1. Ga₃AlAsN₃ [Pm]: PBE (remark: doubtful: it includes the strain energy of another functional's geometry) formation energy from the elements -0.43 eV per atom
2. hafnium zirconium titanium nitride Hf₂ZrTiN₄ [Pmmm]: MACE-MPA-0 (machine-learned potential) formation energy from the elements -1.77 eV per atom
3. niobium oxide Nb₂O₅ [Pmmn]: LDA (remark: doubtful: it includes the strain energy of another functional's geometry) formation energy from the elements -3.00 eV per atom; vs observed: Nb2O5 (phase not stated): formation enthalpy = -462.96 kcal/mol (298 K)
4. hafnium zirconium titanium selenide HfZrTiSe₆ [P3m1]: PBE+D3(BJ) formation energy from the elements -1.25 eV per atom
5. D024 HfPd3 [P63/mmc]: MACE-MPA-0 (machine-learned potential) formation energy from the elements -0.87 eV per atom; vs observed: formation enthalpy = -354 kJ/mol, or -0.9172 eV/atom (powder, direct synthesis calorimetry)
6. CeAl3 [Pm-3m]: PBEsol formation energy from the elements -0.33 eV per atom
7. Al₃AsSb₂ [Imm2]: PET-OMat-S (machine-learned potential) formation energy from the elements -0.24 eV per atom
8. CdMgZn2O4 [Amm2]: MACE-MPA-0 (machine-learned potential) formation energy from the elements -1.72 eV per atom
9. NaAg₂SbS₄ [I-42m]: PBE+D3(BJ) (remark: doubtful: it includes the strain energy of another functional's geometry) formation energy from the elements -0.34 eV per atom
10. SnGeSeTe [R3m]: rev-vdW-DF2 formation energy from the elements -0.33 eV per atom
11. Ta6CN2 [P312]: PET-MAD-S 1.6 (machine-learned potential) formation energy from the elements -0.95 eV per atom
12. Ga₂Al₃As₄Sb [R3m]: PBE formation energy from the elements -0.34 eV per atom
13. 6H-ZnS [P6₃mc]: PBE formation energy from the elements -0.82 eV per atom; vs observed: ZnS (zincblende, F-43m): formation enthalpy = -206 kJ/mol (298.15 K)
14. iridium palladium nickel silicide Ir₂PdNiSi₄ [Pm]: LDA formation energy from the elements -0.67 eV per atom
15. I₃ClF₁₂ [Cm]: PET-MAD-S 1.6+D3(BJ) (machine-learned potential) formation energy from the elements -1.31 eV per atom
16. hafnium tantalum carbide HfTa₂C₃ [P-3m1]: PBE formation energy from the elements -0.79 eV per atom
17. B2NP [R3m]: LAK (remark: doubtful: it includes the strain energy of another functional's geometry) formation energy from the elements -0.29 eV per atom
18. intermetallic RuIr [P-6m2]: PET-OMat-S (machine-learned potential) formation energy from the elements -0.03 eV per atom
19. cubic KBH₄ [F-43m]: r2SCAN (remark: doubtful: it includes the strain energy of another functional's geometry) formation energy from the elements -0.45 eV per atom; vs observed: formation enthalpy = -227 kJ/mol (cubic, 298 K)
20. InSbSe₃ [R3m]: PET-OMAD-S+D3(BJ) (machine-learned potential) formation energy from the elements -0.37 eV per atom
21. Pb5SSe4 [Immm]: PBE formation energy from the elements -0.56 eV per atom
22. zirconium telluride ZrTe₂ [P-3m1], 2D form, 1 layer: rSCAN (remark: doubtful: it includes the strain energy of another functional's geometry) formation energy from the elements -1.02 eV per atom
23. hafnium titanium nitride Hf₄Ti₃N₇ [R-3m]: RPBE (remark: doubtful: it includes the strain energy of another functional's geometry) formation energy from the elements -1.69 eV per atom
24. tantalum niobium nitride Ta₄Nb₂N₃ [C2/m]: SevenNet-0 (machine-learned potential) formation energy from the elements -0.92 eV per atom